First-principles data

* rutile TiO2 with 2 Ga for Ti and 1 O vacancy in 8 formula units, lowest arrangement found, (101) film clamped to the lattice of IrO2, space group P1, the ideal rutile cell's axes: PBEsol (remark: not checked against measurements; for one orientation of the dopants) length of lattice vector a 4.629 angstrom, b lattice parameter 4.475 angstrom, c lattice parameter 2.982 angstrom, V_f.u. 30.86 Å3, max. cell-angle deviation from 90° 1.8 deg
* CrB-type SrSi (Cmcm), axis convention c < a < b: PBEsol length of lattice vector a 4.747 angstrom, b-axis lattice constant 11.257 angstrom, c lattice constant 4.000 angstrom [measured: a = 4.83, b = 11.33, c = 4.04 Å (diffraction, on the paper's own axes)]
* Lu5Ni2In4 (Pbam), axes c < a < b: r2SCAN length of lattice vector a 7.789 angstrom, b-axis lattice constant 17.539 angstrom, c lattice constant 3.508 angstrom
* wurtzite GaN doped with 8.33% Y on the cation sites, film orientation (0001), +2% biaxial strain, Ga44Y4N48 simulation cell, one quasi-random structure: r2SCAN (remark: not checked against measurements) unit-cell dimension a 3.304 angstrom, c-axis lattice constant 5.156 angstrom
* wurtzite AlN with P on 8.33% of the anion sites, stress-free, Al48P4N44 cell: r2SCAN+rVV10 (remark: not checked against measurements) unit-cell dimension a 3.167 angstrom, c-axis lattice constant 5.066 angstrom
* wurtzite GaN doped with 16.7% In on the cation sites, film orientation (0001), -3% biaxial strain, Ga40In8N48 simulation cell, one quasi-random structure: r2SCAN (remark: not checked against measurements) unit-cell dimension a 3.147 angstrom, c-axis lattice constant 5.357 angstrom
* polar orthorhombic (Pca21) ZrO2 with Y on 12.5% of the cation sites, Si on 6.25% of the cation sites and compensating vacancies on 3.12% of the O sites, stress-free, one quasi-random Zr26Y4Si2O62 cell: r2SCAN+rVV10 (remark: not checked against measurements) unit-cell dimension a 5.251 angstrom, unit-cell parameter b 5.095 angstrom, c-axis lattice constant 5.115 angstrom
* layered hexagonal (held flat) Al0.75Sc0.25N with B on 8.33% of the cation sites, clamped to the wurtzite phase's (0001) plane at +2% biaxial strain, one quasi-random Al32Sc12B4N48 cell: r2SCAN (remark: not checked against measurements) unit-cell dimension a 3.274 angstrom, c-axis lattice constant 4.467 angstrom
* wurtzite AlN doped with 8.33% Gd on the cation sites, zero pressure, one Al44Gd4N48 SQS: PBEsol (remark: not checked against measurements) unit-cell dimension a 3.176 angstrom, c-axis lattice constant 5.040 angstrom
* YNiAl (P-62m): r2SCAN length of lattice vector a 6.969 angstrom, c lattice constant 3.863 angstrom [measured: a = 7.045, c = 3.845 Å (hexagonal ZrNiAl type, 300 K, powder XRD)]
* Pca2₁ ZrO2 with 6.25% Sc on cation sites, compensated by vacancies on 1.56% of O sites, film orientation (001), -2% biaxial strain, Zr30Sc2O63 simulation cell, one quasi-random structure: LDA (remark: not checked against measurements) unit-cell dimension a 5.097 angstrom, unit-cell parameter b 4.915 angstrom, c-axis lattice constant 5.115 angstrom
* rock salt Al0.83Sc0.17N with In on 12.5% of the cation sites, stress-free, one quasi-random Al34Sc8In6N48 cell: r2SCAN+rVV10 (remark: not checked against measurements) unit-cell dimension a 4.216 angstrom